Simulation summary

When ordered K0.5Na0.5In0.5Al0.5 (I-4m2, No. 119) is calculated with DFT (PBEsol), the density of states N(E) averaged over approximately EF ± 0.4 eV is 0.206 states/eV per atom and the energy of mixing ΔE_mix (reference states: Na2InAl and K2InAl, both in space group F-43m) is 20.05 meV per atom. When MoO2(001) (Fd-3m, No. 227) (4.1 Å thick) is calculated with r2SCAN meta-GGA, the density of states N(E) averaged over approximately EF ± 0.2 eV is 0.294 states/eV per atom. When a neutral Ge vacancy in GeSiO4 (Cmmm) (24-atom cell) is calculated with AM05 (remark: doubtful: the moment doesn't fit the electron count, so bands are partly filled on this k-mesh), the net spin magnetic moment per cell is 3.098 Bohr magnetons and the maximum site-projected spin moment is 0.608 Bohr magnetons. When a sheet of BiSbTe2Se (R3m) (3 layers) is calculated with PBE+D3(BJ), the cleavage energy Ecl is 0.51 J/m2. When a neutral Al-on-In antisite (Al_In) (site 2 of 3) in In3GaAl2N6 (P3m1, No. 156) (36-atom supercell) is calculated with DFT (PBEsol), the average nearest-neighbor outward relaxation at the defect site is -0.209 Å and the displacement d_max of the most displaced host atom is 0.228 Å. We ran PBE+D3(BJ) on a sheet of In5GaSe6 (Cm) (1 layer) (remark: doubtful) and found that its ionization energy is 6.00 eV. We ran revPBE on a neutral Al vacancy (V_Al) in AlTaO4 (Pbcn, No. 60) (supercell size: 48 atoms, reference: pure elements) (remark: doubtful: it includes the strain energy of another functional's geometry) and found that its energy of formation is 11.43 eV. When the (100) surface of HfTiO4 (I-4m2) (7.8 Å film) is calculated with HSEsol, the ionization energy is 7.96 eV. We ran SCAN on TaAs(100) (I4_1md, No. 109) (8.6 Å thick) (remark: doubtful: it includes the strain energy of another functional's geometry) and found that its γ_surf is 2.46 J/m2. When Co3Si(0001) (P6_3/mmc, No. 194) (3.9 Å thick) is calculated with optB88-vdW, the work function is 5.11 eV. We ran r2SCAN meta-GGA on a neutral Nb vacancy (V_Nb) in WC-type NbN (Nb-rich limit, 36-atom supercell) and found that its energy of formation is 3.77 eV. We ran DFT (PBE) on a (001) film of RhCo2 (about 12 Å thick ({110} on the underlying cubic axes)) and found that its magnetization M is 1.38 Bohr magnetons per atom. When the neutral O interstitial (O_i) in B1 LiF (32-atom supercell) is calculated with HSE06@PBE, the calculated occupied-unoccupied gap is 6.626 eV. When B3N2As (Imm2, No. 44) is calculated with BLYP, the calculated smallest valence-to-conduction band gap at the same k-point is 0.345 eV. When tetragonal Ru2Si3 is calculated with DFT (PBEsol), the a-axis length is 5.550 Å and the length of lattice vector c is 8.848 Å. When it is measured, a = 5.526, c = 8.823 Å (diffraction). When FeB-type TiSi(100) (Pnma, No. 62) (12.9 Å thick) is calculated with DFT (PBEsol), the work function is 2.98 eV.